Computed values

Co$_5$PtPdNi$_3$ (Amm2, orthorhombic)
functional: DFT (r2SCAN)
net magnetic moment: 1.26 μB/atom

LuGaSn$_2$ (P4/nmm, tetragonal)
functional: HISS
remark: without LO-TO splitting
highest zone-center phonon frequency: 165 cm-1

SnGeAs$_2$ (I$\bar{4}$2d, tetragonal)
functional: DFT (r2SCAN)
remark: doubtful: it relaxed to a cell whose proportions differ from the given one's by over 8%
volume: 25.5 Å³/atom

ZrNb$_2$Mn (P4/mmm, tetragonal)
functional: hybrid DFT (HSE06)
remark: doubtful: it includes the strain energy of another functional's geometry
formation energy: 0.40 eV/atom

LiGeBiTe$_3$ (P3m1, trigonal)
functional: DFT (r2SCAN)
volume: 29.2 Å³/atom

Sc$_2$Ti$_2$Ir$_3$ (R$\bar{3}$m, rhombohedral), -1.5% axial strain in the [1$\bar{1}$00] direction
functional: DFT (PBEsol)
lattice constant c: 22.07 Å
density: 10.62 g/cm³
mean distance to the nearest neighbour: 2.624 Å
shortest distance from Ir to its first shell of neighbours: 2.563 Å
longest distance from Ir to its first shell of neighbours: 3.014 Å
mean transverse strain: 0.525 %

In2SnC (P63/mmc)
functional: PET-OMAD-S (machine-learned potential)
shear modulus (Hill average): 28.99 GPa
Young's modulus (Hill average): 76.26 GPa
elastic constant C11: 130.6 GPa
elastic constant C12: 47.50 GPa
elastic constant C13: 39.02 GPa
elastic constant C33: 110.1 GPa

BaNiGe2 (Cmcm), on the lattice of BaNiSn2
functional: DFT (LDA)
density of states within about 0.2 eV of the Fermi level: 0.736 states/eV per atom

Ca$_6$SO$_2$Br$_6$ (P$\bar{3}$1m, trigonal)
functional: rVV10
mean electron effective mass: 0.80 m_e

NbZr$_2$N (Immm, orthorhombic)
functional: MACE-MPA-0 (machine-learned potential)
remark: without LO-TO splitting
highest zone-center phonon frequency: 537 cm-1

Mg$_4$LaGa$_3$ (P4/mmm, tetragonal)
functional: hybrid DFT (HSE06)
remark: without LO-TO splitting
highest zone-center phonon frequency: 272 cm-1

Hf$_4$TiMo (Amm2, orthorhombic)
functional: DFT (LDA)
remark: doubtful: it includes the strain energy of another functional's geometry
formation energy: 0.05 eV/atom

BiTe (Fm$\bar{3}$m, cubic), (001) biaxial strain, ε = +1.5%
functional: GFN1-xTB (tight binding)
volume: 31.3 Å³/atom
lab value: unstrained BiTe (Fm-3m): volume 33.85 Å³/atom (diffraction)

NiCrF$_5$ (C2/c, monoclinic)
functional: hybrid DFT (HSE06)
net magnetic moment: 0.71 μB/atom

GaAl$_3$BSb$_5$ (R3m, rhombohedral)
functional: DFT (r2SCAN)
density: 4.696 g/cm³
mean distance to the nearest neighbour: 2.555 Å
lattice constant a: 4.244 Å
lattice constant c: 52.38 Å
mean distance from the Sb site to its first shell of neighbours: 2.603 Å

Mg$_4$Ta$_2$Pd$_3$Pt$_3$ (P4/mmm, tetragonal)
functional: optPBE-vdW
density of states within about 0.4 eV of the Fermi level: 0.475 states/eV per atom

CrV$_2$MoO$_6$ (R3, rhombohedral)
functional: DFT (PBEsol)
formation energy: -2.13 eV/atom

Fe$_3$Al$_2$Si (P$\bar{3}$m1, trigonal), (0001) biaxial strain, ε = +1%
functional: DFT (PBEsol)
remark: doubtful
energy relative to the unstrained cell: 3.204 meV/atom

Ag$_2$S$_3$ (Immm, orthorhombic)
functional: DFT (r2SCAN)
density: 5.349 g/cm³
mean distance to the nearest neighbour: 2.497 Å
lattice constant a: 2.803 Å
lattice constant b: 8.216 Å
lattice constant c: 8.411 Å
mean distance from the S site to its first shell of neighbours: 2.598 Å

Sc$_8$Si (I4/mmm, tetragonal), fixed Hf$_8$Si cell
functional: DFT (r2SCAN)
bulk modulus: 81 GPa

SrPbH2O2ClBr (P3m1), -0.8% uniaxial strain along [11-20]
functional: DFT (r2SCAN)
calculated smallest direct gap: 4.132 eV

Ni$_5$TlP (P4/mmm, tetragonal)
functional: DFT (r2SCAN)
calculated band gap: 0.00 eV

InZnI$_3$ (C2/m, monoclinic)
functional: hybrid DFT (HSE06)
onset of strong absorption (10 per μm): 3.755 eV
reflectance at 589 nm: 16.54 %
refractive index at 589 nm: 2.371
extinction coefficient at 589 nm: 0.000
refractive index at 193 nm: 1.567
extinction coefficient at 193 nm: 1.574

Fe$_5$CoPd$_4$ (Cmmm, orthorhombic)
functional: MACE-MPA-0 (machine-learned potential)
volume: 13.5 Å³/atom